Calculated properties

TaNbCN [Cm] by GGA-PBEsol -> unit-cell edge length a 7.676 angstrom, b-axis lattice constant 2.976 angstrom, cell length c 5.154 angstrom, density ρ 11.39 g/cm³, ⟨dNN⟩ 2.213 angstrom, lattice angle β of the conventional cell 132.1 °
Sn₂Ni₅Pd [Pmm2, #25] by GGA-PBE -> unit-cell edge length a 4.332 angstrom, b-axis lattice constant 5.506 angstrom, cell length c 4.573 angstrom, density ρ 9.702 g/cm³, ⟨dNN⟩ 2.593 angstrom, smallest first-neighbour distance of nickel 2.550 angstrom
Hf4ZrNbN6 [P3m1], +1.5% biaxial strain in the (0001) plane by r²SCAN -> unit-cell edge length a 3.232 angstrom, cell length c 15.46 angstrom, density ρ 11.66 g/cm³, ⟨dNN⟩ 2.248 angstrom, smallest first-neighbour distance of niobium 2.277 angstrom, first-shell Nb bond distance (max.) 2.281 angstrom
SnGe2Te3 [Cm] by GGA-PBE -> unit-cell edge length a 19.01 angstrom, b-axis lattice constant 4.318 angstrom, cell length c 4.512 angstrom, density ρ 5.914 g/cm³, ⟨dNN⟩ 2.896 angstrom, lattice angle β of the conventional cell 101.3 °
ZrSn3S8, sheet, +1.5% uniaxial strain in its plane, at right angles to a shortest lattice vector by GGA-PBE -> unit-cell edge length a 3.674 angstrom, b-axis lattice constant 13.05 angstrom, ⟨dNN⟩ 2.578 angstrom, thickness between the outermost atoms 2.979 angstrom, smallest first-neighbour distance of zirconium 2.568 angstrom, first-shell Zr bond distance (max.) 2.645 angstrom
MnSnTa2O8 [C2/m], +0.8% biaxial strain in the (100) plane by GGA-PBEsol -> unit-cell edge length a 8.729 angstrom, b-axis lattice constant 5.983 angstrom, cell length c 6.665 angstrom, density ρ 6.338 g/cm³, ⟨dNN⟩ 1.878 angstrom, smallest first-neighbour distance of tin 2.027 angstrom [observed: unstrained MnSnTa2O8 (wodginite, C2/c): density 7.69 g/cm³ (single crystal, natural mineral)]
ordered GaP₀.₅Sb₀.₅ [P3m1, #156], external pressure of 3 GPa by DFT-LDA -> unit-cell edge length a 3.976 angstrom, cell length c 6.606 angstrom, density ρ 5.363 g/cm³, ⟨dNN⟩ 2.384 angstrom, average nearest-neighbor distance at the 4-coordinate Ga site 2.453 angstrom
ordered Si₀.₅Sn₀.₅ [Pm, #6] by GGA-PBE -> unit-cell edge length a 7.436 angstrom, b-axis lattice constant 4.262 angstrom, cell length c 7.466 angstrom, density ρ 4.383 g/cm³, ⟨dNN⟩ 2.530 angstrom, lattice angle β of the conventional cell 109.9 °
ordered Ta₀.₅Nb₀.₅Ru [P4/mmm, #123], (001) plane strained biaxially by -1.6% by GGA-PBEsol -> unit-cell edge length a 2.983 angstrom, cell length c 6.913 angstrom, density ρ 12.85 g/cm³, ⟨dNN⟩ 2.693 angstrom, smallest first-neighbour distance of ruthenium 2.659 angstrom, first-shell Ru bond distance (max.) 3.237 angstrom
ordered Zr₀.₅Ti₀.₅Si [Pmn2₁, #31], -2% axial strain in the [001] direction by GGA-PBEsol -> unit-cell edge length a 3.715 angstrom, b-axis lattice constant 6.736 angstrom, cell length c 5.038 angstrom, density ρ 5.145 g/cm³, ⟨dNN⟩ 2.516 angstrom, smallest first-neighbour distance of zirconium 2.648 angstrom
Ni₃NaC [P6/mmm, #191] by GGA-PBE -> unit-cell edge length a 5.157 angstrom, cell length c 4.936 angstrom
α-cristobalite-type CO2 [P41212], at 6 GPa by DFT-LDA -> unit-cell edge length a 3.944 angstrom, cell length c 5.430 angstrom, density ρ 3.460 g/cm³, ⟨dNN⟩ 1.363 angstrom, average nearest-neighbor distance at the 4-coordinate C site 1.379 angstrom [observed: CO2 (dry ice, Pa-3) at ambient pressure: density 1560 kg/m³]
ordered WSe₀.₅Te₁.₅ [P3m1, #156], (0001) plane strained biaxially by -0.8% by rev-vdW-DF2 -> unit-cell edge length a 3.458 angstrom, cell length c 13.92 angstrom, density ρ 9.559 g/cm³, ⟨dNN⟩ 2.677 angstrom, smallest first-neighbour distance of selenium 2.567 angstrom, first-shell Se bond distance (max.) 2.567 angstrom
Bi₂O₂Se (bismuth oxyselenide) [I4/mmm, #139], external pressure of 3 GPa by GGA-PBE -> unit-cell edge length a 3.889 angstrom, cell length c 12.19 angstrom, density ρ 9.526 g/cm³, ⟨dNN⟩ 2.515 angstrom, smallest first-neighbour distance of selenium 3.271 angstrom, first-shell Se bond distance (max.) 3.889 angstrom [observed: Bi2O2Se (tetragonal layered, I4/mmm) at ambient pressure: a = 3.88, c = 12.16 Å]
ordered Hf₀.₅Ti₀.₅Ge [Cmmm, #65], +3% axial strain in the [010] direction by GGA-PBE -> unit-cell edge length a 3.839 angstrom, b-axis lattice constant 5.008 angstrom, cell length c 7.479 angstrom, density ρ 8.583 g/cm³, ⟨dNN⟩ 2.649 angstrom, smallest first-neighbour distance of hafnium 2.743 angstrom
NiPdSi₂ [P2₁, #4], (010) plane strained biaxially by +0.5% by GGA-PBE -> unit-cell edge length a 4.554 angstrom, b-axis lattice constant 4.877 angstrom, cell length c 4.724 angstrom, density ρ 7.010 g/cm³, ⟨dNN⟩ 2.426 angstrom, smallest first-neighbour distance of palladium 2.440 angstrom